Simulation summary

[r²SCAN+D3(BJ)-ATM] rhombohedral ordered Sc0.625Al0.375N [No. 166], substitutional carbon impurity at the nitrogen site (site 3 of 4), x_C = 4.17% (remark: doubtful: the moment doesn't fit the electron count, so bands are partly filled on this k-mesh): computed widest DOS gap near the Fermi level E_F = 0.594 eV, computed ε(lowest unoccupied) − ε(highest occupied) = 0.000 eV
[HSE] monoclinic Mg2Cd5STe6 [No. 8], neutral tellurium monovacancy (site 1 of 6), 28-atom supercell: computed widest DOS gap near the Fermi level E_F = 1.879 eV, computed ε(lowest unoccupied) − ε(highest occupied) = 1.879 eV
[HSE] orthorhombic CdZn3STe3 [No. 25], neutral tellurium monovacancy (next to 2 Cd and 2 Zn), 32-atom supercell: computed widest DOS gap near the Fermi level E_F = 2.020 eV, computed ε(lowest unoccupied) − ε(highest occupied) = 2.020 eV
[HSE] rhombohedral In7Te10 [No. 155], substitutional bismuth impurity at the indium site (site 3 of 3), sublattice concentration 1/14: computed widest DOS gap near the Fermi level E_F = 1.740 eV, computed ε(lowest unoccupied) − ε(highest occupied) = 1.740 eV
[HSE] hexagonal In3BN4 [No. 186], substitutional phosphorus impurity at the nitrogen site (site 1 of 2), sublattice concentration 1/16: computed widest DOS gap near the Fermi level E_F = 0.582 eV, computed ε(lowest unoccupied) − ε(highest occupied) = 0.582 eV
[HSE] hexagonal La3CdAlS7 [No. 173], neutral aluminum self-interstitial, 24-atom supercell: computed widest DOS gap near the Fermi level E_F = 1.570 eV, computed ε(lowest unoccupied) − ε(highest occupied) = 0.000 eV
[DD-RSH-CAM] H4MnO2Br2 [C2/m], neutral Mn interstitial, 36-atom cell (remark: not the ground state): computed widest DOS gap near the Fermi level E_F = 5.827 eV, computed ε(lowest unoccupied) − ε(highest occupied) = 5.827 eV, net spin magnetisation per cell = 25 Bohr magnetons, largest local spin magnetic moment μ_spin = 4.458 Bohr magnetons
[vdW-DF3-opt2] montroydite (HgO) [Pnma]: computed widest DOS gap near the Fermi level E_F = 1.238 eV, computed ε(lowest unoccupied) − ε(highest occupied) = 1.238 eV [measured: band gap 2.2 eV (at an unstated temperature)]
[HSE] monoclinic PdSnSe3 [No. 12], substitutional gallium impurity at the palladium site, sublattice concentration 1/6 (remark: doubtful): computed widest DOS gap near the Fermi level E_F = 0.487 eV
[HSE06+D3(BJ)] hexagonal GaTe, substitutional silicon impurity at the tellurium site, x_Si = 25%: computed widest DOS gap near the Fermi level E_F = 0.339 eV, computed ε(lowest unoccupied) − ε(highest occupied) = 0.339 eV [measured: GaTe (P63/mmc): smallest direct gap 1.45 eV (film, optical transmission)]
[DFT-LDA] Hf3S4Se2 [P31m], neutral S-on-Se antisite, 27-atom cell: computed widest DOS gap near the Fermi level E_F = 0.787 eV, computed ε(lowest unoccupied) − ε(highest occupied) = 0.787 eV
[DSH] tetragonal Sr8AuAs5 [No. 82]: computed widest DOS gap near the Fermi level E_F = 1.650 eV, computed ε(lowest unoccupied) − ε(highest occupied) = 1.650 eV
[r²SCANh] chalcostibite CuSbS2 [No. 62], substitutional chromium impurity at the copper site, sublattice concentration 1/8: computed widest DOS gap near the Fermi level E_F = 0.797 eV, computed ε(lowest unoccupied) − ε(highest occupied) = 0.797 eV, net spin magnetisation per cell = 5 Bohr magnetons, largest local spin magnetic moment μ_spin = 3.820 Bohr magnetons [measured: CuSbS2 (Pnma): optical gap 1.5 eV (surface oxidised to antimony oxide, optical measurements)]
[RS-DDH] monoclinic MgCd3Zn2O6 [No. 8]: computed widest DOS gap near the Fermi level E_F = 2.194 eV, computed ε(lowest unoccupied) − ε(highest occupied) = 2.194 eV
[vdW-DF2] trigonal HgBr2 [No. 164], neutral interstitial copper, 27-atom supercell (remark: doubtful: the moment doesn't fit the electron count, so bands are partly filled on this k-mesh): computed widest DOS gap near the Fermi level E_F = 0.710 eV, computed ε(lowest unoccupied) − ε(highest occupied) = 0.000 eV [measured: undoped HgBr2 (Cmc21): band gap 3.3 eV]
[revPBE0] thortveitite-type Sc2Ge2O7 [No. 12]: computed widest DOS gap near the Fermi level E_F = 7.214 eV, computed ε(lowest unoccupied) − ε(highest occupied) = 7.214 eV
[mBEEF] Ta2VO6 [P42/mnm], W substituting for Ta, 1 in 8 (remark: not the ground state): computed widest DOS gap near the Fermi level E_F = 0.203 eV, computed ε(lowest unoccupied) − ε(highest occupied) = 0.203 eV
[GGA-PBEsol] orthorhombic CaGe2O5, substitutional tin impurity at the germanium site (6-fold site), sublattice concentration 1/8: computed widest DOS gap near the Fermi level E_F = 2.879 eV, computed ε(lowest unoccupied) − ε(highest occupied) = 2.879 eV
[AM05] monoclinic ordered Sn0.2Si0.8C [No. 8], substitutional aluminum impurity at the silicon site (site 1 of 4), sublattice concentration 1/12: computed widest DOS gap near the Fermi level E_F = 0.949 eV, computed ε(lowest unoccupied) − ε(highest occupied) = 0.000 eV
[GGA-PBEsol] tetragonal MgSc6SnN8 [No. 111]: computed widest DOS gap near the Fermi level E_F = 1.812 eV, computed ε(lowest unoccupied) − ε(highest occupied) = 1.812 eV
[HSE] rhombohedral Y2LuAlO6 [No. 148], neutral yttrium monovacancy, 30-atom supercell: computed widest DOS gap near the Fermi level E_F = 4.274 eV, computed ε(lowest unoccupied) − ε(highest occupied) = 0.000 eV, net spin magnetisation per cell = 3 Bohr magnetons, largest local spin magnetic moment μ_spin = 0.637 Bohr magnetons
[r²SCAN+rVV10] trigonal SiBi4Te7 [No. 164], substitutional antimony impurity at the bismuth site (site 1 of 2), sublattice concentration 1/16: computed widest DOS gap near the Fermi level E_F = 0.723 eV, computed ε(lowest unoccupied) − ε(highest occupied) = 0.723 eV
[HSEsol] monoclinic Mg2Zn2Se3Te [No. 8], substitutional antimony impurity at the selenium site (next to 1 Mg and 3 Zn), sublattice concentration 1/12: computed widest DOS gap near the Fermi level E_F = 1.338 eV, computed ε(lowest unoccupied) − ε(highest occupied) = 0.784 eV, net spin magnetisation per cell = 1 Bohr magnetons, largest local spin magnetic moment μ_spin = 0.393 Bohr magnetons
[DD-r²SCANH] monoclinic BaTiO3 [No. 11]: computed widest DOS gap near the Fermi level E_F = 6.752 eV, computed ε(lowest unoccupied) − ε(highest occupied) = 6.752 eV [measured: BaTiO3 (tetragonal perovskite): band gap 3.2 eV (approximate value)]